Within SevenNet-0 (machine-learned potential), Hg4GeSTe4 in I4mm is found to have a formation energy of -0.10 eV per atom.
Within GGA-PBEsol, Fe2MnPd in Fm-3m is found to have a net spin moment of 2.01 Bohr magnetons per atom.
KAu2PSe4 in I222 was studied in rSCAN, where its calculated band gap Eg equals 1.22 eV.
Cd2Sn2PSb3 in C2 ((001) plane strained biaxially by -1.2%) was studied in CAM-B3LYP (remark: doubtful: the gap is so narrow that the bands may be crossed or inverted), where its calculated band gap Eg equals 0.02 eV.
C5H4N2O2 in P2_1/m was studied in r2SCAN+D3(BJ) (remark: doubtful), where its CBM effective mass equals 2.96 m_e.
Within HSE, Cs3K2AuSb2 in R-3m is found to have a calculated band gap Eg of 1.57 eV.
C4H6AuF6N2P in Pa-3 (under uniaxial strain of +2% in the [110] direction) was studied in rVV10 (remark: doubtful: the cells may differ in a second way, such as a distortion that only some of them made, so their differences needn't come from the stated change), where its reciprocal of the direction-averaged inverse hole effective mass equals 6.959 m_e and its E(ε) − E(0) equals -0.099 meV atom⁻¹.
An atomically thin sheet of Ge2SeTe (uniaxially strained by +1.5% along a shortest lattice vector) was studied in LDA, where its CBM effective mass equals 0.09 m_e.
Within HSE, TiV2N in P4/nmm is found to have a calculated band gap Eg of 0.00 eV.
Within HSE, Cd4Hg2SeSTe4 in C222 ((001) plane strained biaxially by +1%) is found to have a calculated band gap Eg of 0.70 eV.
Ta4VMn5 in P4/mmm (+2% biaxial strain in the (001) plane) was studied in r²SCAN, where its relative change in the (001) interplanar spacing equals -0.943 %.
Within rev-vdW-DF2, NbPt2SSe5 in P3m1 (pressurized to 3 GPa) is found to have a density of electronic states g(E) within roughly 0.2 eV on either side of the Fermi level of 0.377 states/eV per atom.
LaInSeTe in R3m was studied in GGA-PBEsol, where its formation energy equals -1.15 eV per atom.
Within HSE, Mg2YSbO6 in R3 (applied [0001]–[1-100] shear of +1.2%) is found to have a mean distance to the closest neighbouring atom of 2.021 Å, a shortest Mg–neighbor distance in the first coordination shell of 2.015 Å and a first-shell Mg bond distance (max.) of 2.243 Å.
Fe2AuPdNi4 in P4/mmm was studied in LDA, where its density of electronic states g(E) within roughly 0.2 eV on either side of the Fermi level equals 1.064 states/eV per atom, its spin polarization near EF equals -72.30 %, its arithmetic mean of the Voigt and Reuss shear moduli equals 97.73 GPa, its Young's modulus (Voigt–Reuss–Hill average) equals 257.1 GPa, its stiffness matrix element C11 equals 318.7 GPa and its stiffness matrix element C12 equals 181.3 GPa.
Within revTPSS, MnFeCo2Ni4 in Pmm2 is found to have a calculated band gap Eg of 0.00 eV.
silver thiophosphate in I-42m ((001) plane strained biaxially by -1%) was studied in SCAN+rVV10, where its E(ε) − E(0) equals 0.584 meV atom⁻¹ and its mean in-plane stress (negative in compression) equals -0.395 GPa.
Within HSE06+D3, boron triiodide in P6_3/m (pressurized to 8 GPa) is found to have a stiffness matrix element C33 of 67.22 GPa, a stiffness matrix element C44 of 16.17 GPa and a Poisson's ratio (Voigt–Reuss–Hill average) of 0.273.
IrCo2 in P-3m1 (+1.6% biaxial strain in the (0001) plane) was studied in GGA-PBEsol, where its density of electronic states g(E) within roughly 0.4 eV on either side of the Fermi level equals 1.267 states/eV per atom, its maximum atom-resolved spin moment equals 1.656 μB, its E(ε) − E(0) equals 11.34 meV atom⁻¹ and its mean in-plane stress (negative in compression) equals 9.469 GPa.
Ti2ZnO in Cmcm was studied in PBEsol+DMFT, where its largest persistent d-electron local moment in the paramagnet equals 0.272 μB, its max. instantaneous d moment equals 1.689 μB and its quasi-particle mass in units of the bare band mass equals 1.302.
LaYTa2O8 in C2 was studied in mBJ (remark: doubtful), where its CBM effective mass equals 3.36 m_e.
Within HSE12s, Mg5RhAg in P4/mmm is found to have a density of electronic states g(E) within roughly 0.2 eV on either side of the Fermi level of 0.351 states/eV per atom, an arithmetic mean of the Voigt and Reuss shear moduli of 20.92 GPa, a Young's modulus (Voigt–Reuss–Hill average) of 55.89 GPa, a stiffness matrix element C11 of 95.83 GPa, a stiffness matrix element C12 of 29.52 GPa and a stiffness matrix element C13 of 47.84 GPa.
When CO2 (Pa-3) at ambient pressure is measured, the volume is 14.82 Å³/atom (150 K, diffraction). CO2 in Pbcn (at 2 GPa) was studied in r2SCAN+D3(BJ), where its volume per atom equals 12.3 Å^3/atom.
Co7In in Fm-3m was studied in r²SCAN, where its net spin moment equals 1.49 Bohr magnetons per atom.